First-principles data

Q: What does hybrid DFT (HSE06) give for MnLi$_2$SiSe$_4$ (I$\bar{4}$2m, tetragonal)?
A: The maximum site-projected spin moment is 4.459 μ_B.

Task: estimate the DFT (r2SCAN) result for Ga$_2$InSc$_2$N$_5$ (R3m, rhombohedral) (at 6 GPa).
Answer: volumetric strain -2.602 %

Task: estimate the AM05 result for HfRhCoGa (F-43m) (+3.6% shear strain between [110] and [001]).
Answer: magnetic moment per atom 0.20 Bohr magnetons per atom

Q: What does PET-OMAD-S (machine-learned potential) give for TaV5Rh2 (P-4m2) (+2% biaxial strain in the (001) plane)?
A: The strain energy E$_s$ is 13.85 meV per atom and the mean biaxial stress (tension positive) is 7.795 GPa.

Task: estimate the DFT (r2SCAN) result for Co$_9$WTa$_2$ (R3m, rhombohedral) (+1% biaxial strain in the (10-10) plane).
Answer: volume 11.7 Å³/atom

Task: estimate the DFT-PBEsol result for Sc2PAlO6 (R3) (remark: doubtful).
Answer: m$_h$* (harmonic average over directions) 2.276 m_e

Task: estimate the PET-OMat-S (machine-learned potential) result for Ti$_2$Sr$_2$Sb$_2$OF$_2$ (I4/mmm, tetragonal) (+0.75% biaxial strain in the (001) plane) (remark: without LO-TO splitting).
Answer: highest optical phonon frequency at Γ 444 cm-1

Q: What does HSE06+D3(BJ) give for NbVO$_5$ (P4/nmm, tetragonal) (+1.5% uniaxial strain along [100], other dimensions held)?
A: The calculated bandgap is 2.75 eV.

Q: What does SCAN give for AgPt$_2$PdO$_6$ (Cmmm, orthorhombic) (+2.4% biaxial strain in the (001) plane)?
A: The DOS within ~0.2 eV of E$_F$ is 0.392 states/eV per atom.

Q: What does SevenNet-0 (machine-learned potential) give for Ga$_2$Ni$_2$Sr (I4/mmm, tetragonal)?
A: The shear modulus (VRH average) is 11.75 GPa, the VRH Young's modulus is 32.82 GPa, the elastic stiffness constant C$_{11}$ is 86.17 GPa, the elastic stiffness constant C$_{12}$ is 31.56 GPa, the elastic stiffness constant C$_{13}$ is 43.59 GPa and the elastic stiffness constant C$_{33}$ is 68.24 GPa.

Q: What does PBEsol+SOC give for InFeSc$_3$ (Pm$\bar{3}$m, cubic) (on the lattice of La3FeIn)?
A: The DOS within ~0.2 eV of E$_F$ is 1.131 states/eV per atom and the maximum site-projected spin moment is 0.002 μ_B.

Q: What does DFT (r2SCAN) give for Pd2Sn3Pb (Pn-3m)?
A: The calculated bandgap is 0.00 eV.

Q: What does hybrid DFT (HSE06) give for UPSe (P4/nmm, tetragonal) (+0.8% uniaxial strain along [001])?
A: The DOS within ~0.2 eV of E$_F$ is 0.269 states/eV per atom, the spin polarisation in the vicinity of the Fermi level is 31.13 %, the maximum site-projected spin moment is 2.001 μ_B, the strain energy E$_s$ is 0.443 meV per atom and the uniaxial stress (+ tensile, − compressive) is 0.727 GPa.
As measured, unstrained UPSe (P4/nmm) has an ordered moment of 1.35 μB (for U, 4 K, neutron powder diffraction).

Q: What does DFT-PBEsol give for CdAuBaGe$_2$ (I$\bar{4}$m2, tetragonal)?
A: The volume is 22.9 Å³/atom.

Task: estimate the AM05 result for Cd$_2$SnGeBi$_4$ (Ama2, orthorhombic).
Answer: calculated bandgap 0.00 eV

Q: What does hybrid DFT (HSE06) give for Ir$_{10}$TiTa (Pmmm, orthorhombic)?
A: The DOS within ~0.4 eV of E$_F$ is 0.519 states/eV per atom.

Q: What does DFT (r2SCAN) give for Sc$_6$O$_6$SeS$_2$ (P$\bar{3}$1m, trigonal)?
A: The m$_h$* (harmonic average over directions) is 0.644 m_e, the shear modulus (VRH average) is 78.12 GPa, the VRH Young's modulus is 198.6 GPa, the elastic stiffness constant C$_{11}$ is 238.0 GPa and the elastic stiffness constant C$_{12}$ is 100.2 GPa.

Q: What does BEEF-vdW give for SnGe$_{10}$C$_3$ (Imm2, orthorhombic)?
A: The DOS within ~0.4 eV of E$_F$ is 0.187 states/eV per atom.

Task: estimate the r2SCAN+SOC result for Zr4BN3 (Pm-3m) (at 2 GPa).
Answer: DOS within ~0.2 eV of E$_F$ 0.298 states/eV per atom

Task: estimate the DFT (r2SCAN) result for PtSc2SnO6 (R3).
Answer: calculated bandgap 0.00 eV

Task: estimate the r2SCAN+SOC result for NbHf$_2$C$_2$N (Imm2, orthorhombic).
Answer: calculated bandgap 0.00 eV

Task: estimate the mBEEF result for VGaO$_4$ (Pnc2, orthorhombic) (on the lattice of GaNbO4).
Answer: m$_h$* (harmonic average over directions) 2.177 m_e

Task: estimate the DFT (r2SCAN) result for Nb3AlN2 (P63/mmc).
Answer: volume 13.1 Å³/atom

Q: What does M06-SX give for Mo$_3$WSe$_8$ (P$\bar{6}$m2, hexagonal) (-3% biaxial strain in the (0001) plane)?
A: The calculated bandgap is 1.58 eV.